First-principles data

| Compound | Symmetry | Method | Result | expt. |
|---|---|---|---|---|
| AlB2-type scandium diboride | P6/mmm, #191 | vdW-DF2 | a-axis lattice constant 3.158 Å; lattice parameter c 3.587 Å | a = 3.148, c = 3.515 Å (298 K) |
| perovskite samarium chromite | - | MS2 | a-axis lattice constant 5.508 Å; b-axis length 7.628 Å; lattice parameter c 5.329 Å | a = 3.812 Å (perovskite, cubic or pseudocubic perovskite cell, on the paper's own axes) |
| monoclinic cesium carbonate | P2₁/c, #14 | hybrid DFT (HSE06) | a-axis lattice constant 6.155 Å; b-axis length 10.109 Å; lattice parameter c 8.490 Å; unit cell parameter beta 96.23 ° | - |
| α-P4S3 | Pnma | vdW-DF2 | a-axis lattice constant 11.021 Å; b-axis length 10.022 Å; lattice parameter c 14.080 Å | a = 10.456, b = 9.548, c = 13.625 Å (diffraction, on the paper's own axes) |
| NbRh3 | Pm-3m | hybrid DFT (HSE06) | a-axis lattice constant 3.845 Å | a = 3.865 Å (diffraction) |
| LuN | Fm-3m | DFT (r2SCAN) | a-axis lattice constant 4.753 Å | a = 4.765 Å (rocksalt) |
| β-sodium borohydride | P4₂/nmc, #137 | B3LYP | a-axis lattice constant 4.384 Å; lattice parameter c 5.877 Å | a = 4.332, c = 5.869 Å (10 K, neutron powder diffraction) |
| cubic Co₂VGa intermetallic | Fm3̄m, #225 | MS2 | a-axis lattice constant 5.712 Å | a = 5.783 Å (L2_1 cubic full Heusler, 300 K, powder XRD) |
| tetragonal lanthanum oxybromide | P4/nmm, #129 | DFT (r2SCAN) | a-axis lattice constant 4.139 Å | a = 4.145, c = 7.359 Å (PbFCl type) |
| CdCl2-type ferrous chloride | - | DFT (r2SCAN) | a-axis lattice constant 3.571 Å; lattice parameter c 18.243 Å | a = 3.593, c = 17.6 Å (CdCl2 type, 298 K) |
| K2Hg(CN)4 | Fd-3m | vdW-DF3-opt2 | a-axis lattice constant 12.741 Å | a = 12.784 Å (spinel-type, 298 K, neutron powder diffraction) |
| orthorhombic magnesium chromite | Cmcm, #63 | PBE+U | a-axis lattice constant 2.875 Å; b-axis length 9.639 Å; lattice parameter c 9.783 Å | a = 2.851, b = 9.489, c = 9.679 Å (powder, X-ray diffraction, on the paper's own axes) |
| tetragonal EuIr₂Si₂ (europium iridium silicide) | I4/mmm, #139 | DFT (r2SCAN) | a-axis lattice constant 4.101 Å; lattice parameter c 10.162 Å | a = 4.084, c = 10.111 Å (300 K, synchrotron powder diffraction) |
| marcasite-type osmium diphosphide | - | vdW-DF2 | a-axis lattice constant 5.228 Å; b-axis length 6.076 Å; lattice parameter c 3.071 Å | a = 5.084, b = 5.874, c = 2.904 Å (single crystal, 120 K, single-crystal X-ray diffraction, on the paper's own axes) |
| pyrope garnet Mg₃Al₂Si₃O₁₂ | - | RPBE | a-axis lattice constant 11.674 Å | a = 11.459 Å (garnet, 298 K, X-ray diffraction) |
| BeBr2 | Ibam | MS2 | a-axis lattice constant 5.971 Å; b-axis length 10.944 Å; lattice parameter c 5.586 Å | a = 5.569, b = 10.405, c = 5.543 Å (diffraction, on the paper's own axes) |
| cubic barium yttrium tantalate | Fm3̄m, #225 | r²SCAN0 | a-axis lattice constant 8.419 Å | a = 8.42 Å (laboratory powder X-ray diffraction) |
| hexagonal terbium diboride | P6/mmm, #191 | revPBE | a-axis lattice constant 3.321 Å; lattice parameter c 3.922 Å | a = 3.28, c = 3.86 Å (hexagonal) |
| NaCl-type yttrium monosulfide | - | r²SCAN+rVV10 | a-axis lattice constant 5.508 Å | a = 5.466 Å |
| inverse spinel cobalt ferrite | Imma, #74 | B3LYP | a-axis lattice constant 5.976 Å; b-axis length 5.943 Å; lattice parameter c 8.470 Å | - |
| skutterudite cobalt triarsenide | - | DFT (r2SCAN) | a-axis lattice constant 8.201 Å | a = 8.2 Å (skutterudite) |
| orthorhombic cesium sulfate | - | optB88-vdW | a-axis lattice constant 8.234 Å; b-axis length 6.231 Å; lattice parameter c 10.904 Å | a = 8.239, b = 6.256, c = 10.937 Å (diffraction, on the paper's own axes) |
| monoclinic Rb₃Ta₂AsS₁₁ | Cc, #9 | rev-vdW-DF2 | a-axis lattice constant 14.498 Å; b-axis length 12.816 Å; lattice parameter c 9.588 Å; unit cell parameter beta 99.19 ° | - |
| rock-salt SrSe | Fm-3m | LAK | a-axis lattice constant 6.326 Å | a = 6.237 Å |